First-principles data

In3PSb2 [P3m1]; PBEsol; density of states within about 0.2 eV of the Fermi level: 0.059 states/eV per atom; shear modulus (Hill average): 22.16 GPa; Young's modulus (Hill average): 57.63 GPa; elastic constant C11: 80.47 GPa; elastic constant C12: 33.33 GPa; elastic constant C13: 28.69 GPa
TaAu2 [I4/mmm], with the lattice vectors of HfAu2; r2SCAN; density of states within about 0.2 eV of the Fermi level: 0.783 states/eV per atom; mean Fermi velocity: 3.793 10⁵ m/s; Drude plasma energy (mean over directions): 4.360 eV; Drude plasma energy (in the basal plane): 4.422 eV; Drude plasma energy (along c): 4.235 eV; resistivity times mean free path, ρλ (mean over directions): 11.29 10⁻¹⁶ Ω m²
Ir2RhCu [P4mm]; HSE06; density of states within about 0.2 eV of the Fermi level: 0.526 states/eV per atom; mean Fermi velocity: 6.003 10⁵ m/s
Ru7Pt [P-6m2]; vdW-DF2; density of states within about 0.2 eV of the Fermi level: 1.038 states/eV per atom
TaW2B6 [R-3m]; HISS; density of states within about 0.2 eV of the Fermi level: 0.227 states/eV per atom
Y3PdAl5 [P-62m]; SCAN+rVV10; density of states within about 0.2 eV of the Fermi level: 0.289 states/eV per atom
Nb3B4 [Immm]; WC; density of states within about 0.2 eV of the Fermi level: 0.291 states/eV per atom
BaIr2Ni [R3m]; PBEsol; density of states within about 0.2 eV of the Fermi level: 1.022 states/eV per atom; mean Fermi velocity: 1.103 10⁵ m/s; shear modulus (Hill average): 42.07 GPa; Young's modulus (Hill average): 111.8 GPa; elastic constant C11: 310.8 GPa; elastic constant C12: 132.0 GPa
AuBiIn [F-43m]; BEEF-vdW; density of states within about 0.2 eV of the Fermi level: 0.661 states/eV per atom; mean Fermi velocity: 7.750 10⁵ m/s
YAgAl [P-62m]; LDA; density of states within about 0.2 eV of the Fermi level: 0.618 states/eV per atom
white tin (Sn), [110] axis strained by +3%, remaining dimensions unchanged; HISS+SOC; density of states within about 0.2 eV of the Fermi level: 0.424 states/eV per atom; mean Fermi velocity: 14.08 10⁵ m/s
MoSi [P4/nmm]; LDA; density of states within about 0.2 eV of the Fermi level: 0.368 states/eV per atom
IrIn6 [P4/mmm], (110) biaxial strain, ε = -3%; HSE06; density of states within about 0.2 eV of the Fermi level: 0.413 states/eV per atom; mean in-plane stress, positive in tension: -3.178 GPa
stannite Cu2MnSnS4 [I-42m], +1.5% biaxial strain in the (110) plane; BEEF-vdW; density of states within about 0.2 eV of the Fermi level: 0.082 states/eV per atom; spin polarisation near the Fermi level: 51.00 %; largest spin moment on one atom: 4.228 μB; energy relative to the unstrained cell: 2.950 meV/atom; mean in-plane stress, positive in tension: 1.574 GPa; vs measured: unstrained Cu2MnSnS4 (I-42m): ordered moment = 4.28 μB (single crystal, for Mn, 2 K, single-crystal neutron diffraction)
h-TiAl2; LDA; density of states within about 0.2 eV of the Fermi level: 0.436 states/eV per atom
CaY3 [P-6m2]; WC; density of states within about 0.2 eV of the Fermi level: 1.844 states/eV per atom; mean Fermi velocity: 1.631 10⁵ m/s